Simulation summary

r2SCAN run on RaCa2O3 (P-3m1) finished: elongation ratio of the Wulff shape = 1.125, flatness of the crystal's equilibrium form = 1, percentage of total facet area from the dominant form in the equilibrium morphology = 80 %, mean specific surface energy of the Wulff polyhedron = 0.41 J/m2, formation energy E_f of 5 nm NPs = -2.804 eV atom⁻¹, Wulff shape sphericity Ψ = 0.86
r2SCAN run on monoclinic Zr2TaC2 (C2/m, monoclinic) finished: magnetic moment = 0.00 μ_B/atom
HSE06 run on hexagonal KSnSb (P63mc, hexagonal) finished: computed energy gap = 0.78 eV [measured: optical gap = 0.54 eV (from a Tauc plot for an indirect gap, at an unstated temperature, by diffuse reflectance)]
a calculation of effective masses (r2SCAN on HSE06's structure, without spin-orbit coupling) run on tetragonal ordered Mg0.5Cd0.5GeP2 (I-4, tetragonal) finished: abs(Ev↑ − Ev↓) = 0.00 eV